rev-vdW-DF2 predicts that niobium titanium sulfide (NbTiS₄) (P-6m2) has a density of electronic states g(E) within roughly 0.2 eV on either side of the Fermi level of 0.561 states/eV per atom.
r2SCAN gives Cu₂NiO₂F (P-3m1) a maximum local spin moment of 1.510 μB.
r2SCAN predicts that hafnium nitride (HfN) (P6₃mc) has a DOS at EF of 0.673 states/eV per atom and an energy relative to the P63/mmc phase of 456.7 meV atom⁻¹.
AM05 gives strontium iron titanium oxide (SrFe₂TiO₆) (R32) (remark: not the ground state) a density of electronic states g(E) within roughly 0.2 eV on either side of the Fermi level of 0.451 states/eV per atom, a spin polarisation in the vicinity of the Fermi level of -66.11 % and a maximum local spin moment of 2.587 μB.
PBE gives silver lead oxide (Ag₆PbO₅) (I4mm) (remark: doubtful) a density of electronic states g(E) within roughly 0.4 eV on either side of the Fermi level of 0.237 states/eV per atom.
Measurements on YFeO3 (perovskite, Pnma) find a density of 5.667 g/cm³ (from unit-cell volume). PBEsol gives YFeO3 (R-3c) a density of 6.149 g/cm^3, a mean distance to the closest neighbouring atom of 1.985 angstrom, a lattice parameter along the a axis of 5.378 angstrom, a lattice parameter c of 12.47 angstrom and a mean Fe-site bond distance (CN = 6) of 1.925 angstrom.
PET-OMAD-S (machine-learned potential) gives chalcopyrite ZnSiAs₂ (I-42d) a V/N of 21 A^3/atom.
PBE gives B2 CoAl (Pm-3m) (+1.5% uniaxial strain along [111]) a density of electronic states g(E) within roughly 0.2 eV on either side of the Fermi level of 0.423 states/eV per atom, a Fermi-surface average of vF of 3.132 10⁵ m/s, a strain energy per atom of 2.725 meV atom⁻¹ and a stress along the uniaxial loading direction (positive for tension) of 4.712 GPa.
r2SCAN+rVV10 predicts that vanadium zirconium selenide (VZr₂Se₆) (P-3m1) has a net magnetic moment μ of 0.1 Bohr magnetons per atom.
PBE predicts that RhCoPtAl3 (P4mm) has a net magnetic moment μ of 0.1 Bohr magnetons per atom.
MACE-MPA-0 (machine-learned potential) gives RhCuAl (P3m1) (at 9 GPa) a V/N of 13 A^3/atom.
SevenNet-l3i5 (machine-learned potential) gives Sr2ZrPbO6 (P4/mmm) a V/N of 15 A^3/atom.
When CaHBO3 (P21/c) is measured, the volume is 10.61 Å³/atom (diffraction). MACE-MPA-0 (machine-learned potential) predicts that CaHBO₃ (P2₁/c) has a V/N of 11 A^3/atom.
r2SCAN predicts that Cu₂ZnGeTe₄ (I-42m) (+1.5% [001] uniaxial strain) has a V/N of 27 A^3/atom.
WC gives the Ti-Cd-Pb compound Ti₂CdPb (Pmmm) a lowest zone-centre optic mode frequency (negative when imaginary) of 71.45 1/cm.
PBEsol predicts that lithium tungsten oxide (Li₂WO₄) (Fd-3m) has a lowest zone-centre optic mode frequency (negative when imaginary) of 95.20 1/cm.
GFN1-xTB (tight binding) gives CaF2-type CoSi₂ ((111) plane strained biaxially by -0.5%) a lowest zone-centre optic mode frequency (negative when imaginary) of 310.8 1/cm.
PBEsol predicts that barium lead hafnium oxide (BaPbHf₂O₆) (P4/mmm) (pressure: 7.5 GPa) (remark: doubtful) has a harmonic average of the effective mass of holes over crystal directions of 1.567 m_0.
rVV10 gives Sn₄S₂TeSe (Pm) a harmonic average of the effective mass of holes over crystal directions of 0.634 m_0.
In the lab, SrSnO3 (Pnma) shows a band gap of 4.1 eV. HSE06@PBE gives cubic SrSnO₃ a computed energy gap of 3.2 eV.
PBE0 predicts that Pb₄S₃Se (R-3m) (pressure: 6 GPa) has a computed energy gap of 1.0 eV.
PET-OMat-S (machine-learned potential) predicts that cobalt nickel silicide (Co₂Ni₃Si₁₀) (C2/m) has a lowest zone-centre optic mode frequency (negative when imaginary) of 106.8 1/cm.
r2SCAN predicts that the Pd-Au compound PdAu (I4/mmm) (remark: doubtful: the average over energy may be far from the value at the Fermi level itself, and can even change the other way) has a density of electronic states g(E) within roughly 0.4 eV on either side of the Fermi level of 0.688 states/eV per atom.
Experiment gives GeSe (Pnma) a volume of 22.91 Å³/atom (diffraction). rev-vdW-DF2 gives GeSe (Cmcm) a V/N of 23 A^3/atom.
rev-vdW-DF2 predicts that AlBN2 (P-6m2) has a me* of 0.79 m_0.
PET-OMat-S (machine-learned potential) predicts that akimotoite (MgSiO₃) has a lowest zone-centre optic mode frequency (negative when imaginary) of 266.5 1/cm.
HSE06 predicts that calcium vanadium selenide (Ca₃VSe₄) (Pm-3m) (remark: doubtful: the step to a band edge, which was taken from another method's bands, may not hold here) has a computed energy gap of 2.9 eV.
PBEsol predicts that a two-dimensional crystal of GeCl₂ has an electron affinity χ of 4.3 eV.
PBE predicts that Au₇GeSi (P3m1) has a density of electronic states g(E) within roughly 0.2 eV on either side of the Fermi level of 0.315 states/eV per atom.
r2SCAN gives K₆NbSbSe₈ (R3) a lattice parameter along the a axis of 11.68 angstrom, a lattice parameter c of 13.24 angstrom, a density of 3.443 g/cm^3 and a mean distance to the closest neighbouring atom of 2.772 angstrom.
rigid-ion Morse (force field) predicts that tetragonal SrTiO₃ (+2% [001] uniaxial strain) (remark: doubtful) has a strain energy per atom of 2.401 meV atom⁻¹ and a stress along the uniaxial loading direction (positive for tension) of 3.131 GPa.
MACE-MPA-0 (machine-learned potential) predicts that magnesium tin hafnium oxide (Mg₂SnHfO₆) (R3) has a formation enthalpy of -2.8 eV per atom.